Simulation summary

tetragonal FePt (I41/amd) by r2SCAN -> volume 14 A^3/atom; vs lab value: FePt (P4/mmm): volume = 13.70 Å³/atom (diffraction)
CsMgRhCl6 (P312) by r2SCAN+rVV10 -> volume 29 A^3/atom